Task: estimate the LDA result for β-Co.
Answer: electronic density of states near the Fermi level (within about 0.2 eV) 1.176 states/eV per atom, avg. Fermi velocity vF 3.655 10⁵ m/s, spin polarization near the Fermi level -69.68 % and largest atomic spin magnetic moment 1.611 μB
As measured, Co (cubic close-packed (fcc), nanocrystalline, Fm-3m) has an ordered moment of 1.8 μB (film, 21.6 nm, for Co, 300 K, SQUID magnetometry).